1. FeB-type HfSi [#62], (100) face, 6.9 Å film: DFT (PBEsol) work function 2.57 eV
2. FeS [#129], 2D form, 1 layer: r2SCAN+rVV10 work function 4.90 eV
3. PdSeS [#14], (001) face, 11.4 Å film: DFT (PBEsol) work function 5.06 eV
4. WVS4 [#12], 2D form, 3 layers: PBE+D3(BJ) work function 5.88 eV
5. NiCuAl2 [#123], (110) face, 10.2 Å film: DFT (PBE) work function 4.63 eV
6. NaCl-type SnSe, (110) face, 10.5 Å film: DFT (PBE) work function 4.01 eV; vs experimental value: SnSe (Pnma): work function = 3.9 eV
7. ordered PtSn0.5Si0.5 [#31], (100) face, 3.6 Å film: DFT (PBEsol) work function 4.35 eV
8. ZrTiNbN3 [Imm2], (010) surface, 4.4 Å film: DFT (PBE) work function 2.76 eV
9. SnO, In at the Sn position in a sheet, 5.56% In: r2SCAN meta-GGA work function 4.95 eV
10. ordered W0.5Mo0.5Si2 [#123], (101) face, 8.9 Å film: DFT (PBE) work function 5.09 eV
11. Fe2CoNi [#47], (110) face, 4.1 Å film: DFT (PBE) work function 4.76 eV
12. VOCl [#59], 2D form, 1 layer: RPBE work function 5.15 eV
13. Mg2Sb3 [P-3m1], (11-20) surface, 7.2 Å film: DFT (PBE) work function 4.46 eV
14. CaMnSi [#129], (100) face, 7.8 Å film: DFT (PBE) work function 3.32 eV
15. GaSb [#205], (001) face, 11.3 Å film: DFT (PBE) work function 4.31 eV; vs experimental value: GaSb (zincblende, F-43m): work function = 4.76 eV
16. CSi3 [#160], (11-20) face, 10.0 Å film: WC work function 4.64 eV
17. C, substitutional As atom in a sheet, 1 in 32: DFT (PBEsol) (remark: doubtful) work function 4.32 eV
18. MnFe3 [#166], (11-20) face, 3.6 Å film: DFT (PBEsol) (remark: doubtful) work function 4.58 eV
19. hexagonal WSi2 [#181], (0001) face, 6.6 Å film: DFT (PBE) work function 4.32 eV; vs experimental value: WSi2 (I4/mmm): work function = 4.62 eV
20. ZrSnS2Se2 [#6], 2D form, 2 layers: optB88-vdW (remark: doubtful) work function 6.11 eV
21. GeP, Te at the P position (site 1 of 3) in a sheet, 1 in 18: DFT-LDA (remark: doubtful) work function 4.25 eV
22. CaPd2As2, thin film exposing the (100) face, about 9 Å thick (on the ordered crystal's own axes), with Si for the outermost As: WC work function 3.87 eV
23. NbCu [#194], (11-20) face, 4.0 Å film: DFT (PBEsol) work function 4.26 eV
24. fcc Pd, (111) face, 13.4 Å film: DFT-LDA work function 5.69 eV; vs experimental value: work function = 5.55 eV ((111) face)
25. rock salt InN, (110) face, 9.8 Å film: DFT (PBE) work function 4.50 eV
26. CdGeSe3 [#160], 2D form, 3 layers: DFT (PBE) (remark: doubtful) work function 6.19 eV
27. In5GaS6, Ge at the In position (site 2 of 3) in a sheet, 1 in 15: DFT (PBEsol) work function 4.39 eV
28. Ta3Ge4Si2 [C222], (001) surface, 6.7 Å film: DFT (PBEsol) work function 4.29 eV
29. CoFe, thin film exposing the (110) face, about 8 Å thick, with Al for the outermost Fe: DFT-LDA work function 4.89 eV
30. CoNiSi4 [#12], (100) face, 12.3 Å film: DFT (PBE) work function 4.88 eV
31. Ti3CrN4 [C2/m], (010) surface, 5.9 Å film: r2SCAN meta-GGA (remark: doubtful) work function 3.56 eV
32. SbVSe4 [#10], 2D form, 1 layer: DFT-LDA (remark: doubtful) work function 5.36 eV